Computed values

1. Hf6GaN3 in P21/m, neutral nitrogen-site vacancy (V_N), N-rich conditions: r2SCAN meta-GGA energy of formation 3.95 eV
2. Al5Ga3Sb8 in P-4, (100) slab: r²SCAN+rVV10 γ_surf 0.92 J m-2
3. BaSrAsF in P21/c: HSE06+D3 magnetic moment per atom 0.00 μB per atom
4. CsBaTa2O6F in P4/mmm: HSE06 hybrid DFT calculated energy gap 4.17 eV
5. La3AsSe3 in R3c: r²SCAN+rVV10 formation energy per atom -2.23 eV atom⁻¹
6. Ta2Sc7CaC6Cl6 in C2/m: r2SCAN meta-GGA weighted surface energy of the Wulff shape 0.83 J m-2, largest {hkl} Wulff area fraction 42 %, flatness of the equilibrium crystal shape 1.58, elongation ratio of the Wulff shape 1, ECS sphericity 0.83, energy of formation of a 5 nm nanocrystal -1.425 eV atom⁻¹
7. Al8Re9Si10 in I4mm: GGA-PBEsol volumetric mass density 10.00 g/cm^3, decomposition energy (negative if stable) 20 meV atom⁻¹, electronic density of states at the Fermi level N(EF) 0.15 per eV per atom
8. SnPtS in Pca21, (010) slab, slab: large: the study of adsorption in HSE06 (starting from r²SCAN+rVV10's structures) ΔE_ads(CO) at the HSE06 level -0.92 eV
9. Li2BeMo2Si3N8 in P63/mmc: r²SCAN+rVV10 direction-averaged CLTE at 300 K (full QHA with r2SCAN) 6.4 ×10⁻⁶ K⁻¹, absolute ratio of negative- to positive-Grüneisen mode contributions to thermal expansion at 300 K, calculated with r²SCAN 0.00 %
10. Ta2CH in P3m1: r2SCAN meta-GGA average volume per atom 10.9 Å^3/atom
11. Ti5V4C6 in C2/m, no spin: r2SCAN meta-GGA volumetric mass density 5.16 g/cm^3, cohesive energy 6.63 eV atom⁻¹, electronic density of states at the Fermi level N(EF) 0.357 per eV per atom
12. Sn7Mn6Sc in R3m: r2SCAN meta-GGA maximum on-site magnetic moment 3.76 μ_B, magnetization 0.00 T, modulus of the electron spin polarization P(EF) 0.00 %, min(E_non-FM) − EFM -52 meV per magnetic atom
13. Rh3NaO6 in C2/m: r2SCAN meta-GGA bulk modulus K 61 GPa
14. AlCuS2 in Pna21: r²SCAN+rVV10 calculated energy gap 2.44 eV [lab value: AlCuS2 (I-42d): band gap 3.5 eV (optical absorption and thermoreflectance)]
15. wurtzite-derived BeSiN2: r²SCAN+rVV10 average volume per atom 8.3 Å^3/atom [lab value: volume 8.36 Å³/atom (diffraction)]
16. defect stannite In2CdTe4, (102) slab: the study of adsorption in HSE06 (starting from r²SCAN+rVV10's structures) energy of oxygen adsorption with the Heyd–Scuseria–Ernzerhof (HSE06) functional 1.98 eV, energy of sulfur adsorption with the Heyd–Scuseria–Ernzerhof (HSE06) functional 0.10 eV, oxygen adsorption energy minus sulfur adsorption energy with the HSE06 hybrid functional 1.88 eV
17. Au7Cu11Si2 in P1: r2SCAN meta-GGA shear modulus 28 GPa, E-modulus 79 GPa
18. SnAlFe6 in P4/mmm: r2SCAN meta-GGA magnetic moment per atom 1.90 μB per atom
19. MoWO6 in P21/c: r²SCAN+rVV10 bulk modulus K 73 GPa
20. BiCoGeO5 in Pbam: r²SCAN+U relative mass loss Δm/m0 for the first O2 release step 1.3 %
21. Sc4P3 in I-43d: r2SCAN meta-GGA shear modulus 53 GPa, E-modulus 137 GPa
22. Re2MoAs7 in I4/mmm, (112) slab: the study of a molecule's splitting in DFT (r²SCAN, on a path from the gas that only a learned potential relaxed) (remark: on (112)) Ea(H2(g) dissociative adsorption, r2SCAN) 0 eV
23. Ba3B2N4 in P212121, (101) surface: r2SCAN meta-GGA γ_surf 0.68 J m-2
24. Zn8Pd24RhLa6Ba6 in Pm-3m: r2SCAN meta-GGA formation energy per atom -0.71 eV atom⁻¹
25. Pa3C2As in P63/mmc: r2SCAN meta-GGA average volume per atom 19.0 Å^3/atom
26. Mg3YCa3LiSeS7 in R3m: GGA-PBEsol average volume per atom 20.2 Å^3/atom
27. Sc2Ti3N3 in P63/mmc: r2SCAN meta-GGA volumetric mass density 4.55 g/cm^3, decomposition energy (negative if stable) 84 meV atom⁻¹, cohesive energy 6.12 eV atom⁻¹, electronic density of states at the Fermi level N(EF) 0.53 per eV per atom
28. SnCd4Zr5B8 in R3m, element: Sn: r2SCAN meta-GGA average Sn 3d5/2 screening shift 0.09 eV
29. HfPbSrGeO6 in F-43m: G0W0 from r²SCAN (with r²SCAN's spin-orbit coupling added) calculated minimum direct band gap (G0W0+SOC) 4.95 eV, calculated minimum direct gap minus fundamental gap from G0W0 with spin-orbit coupling 0.03 eV
30. VTiLa2O6 in P21/c, neutral oxygen-site vacancy (v_O), O-rich conditions: r2SCAN meta-GGA energy of formation 6.22 eV
31. KTl3Bi2O2(BO3)2 in P1: r2SCAN meta-GGA average volume per atom 18.1 Å^3/atom
32. ScAsO3 in P6322: r²SCAN+rVV10 volumetric mass density 3.86 g/cm^3, decomposition energy (negative if stable) 60 meV atom⁻¹, cohesive energy 5.72 eV atom⁻¹